Simulation summary

compound  symmetry  system  functional  theoretical E_gap [eV]  experiment
RuOS  No. 31  -  GW (G₀W₀@PBE)  1.99  -
WMoS4  Pm  +2.25% biaxial strain in the (001) plane, other dimensions held  DFT-r2SCAN  0.71  unstrained WMoS4 (alloy, P63/mmc): band gap 1.4 eV (photoluminescence at ambient conditions)
Ga3In2AlN6  No. 8  +1% [100] uniaxial strain  WC  0.93  -
ordered BiOCl0.75Br0.25  No. 38  -  HSE06@PBE  3.42  -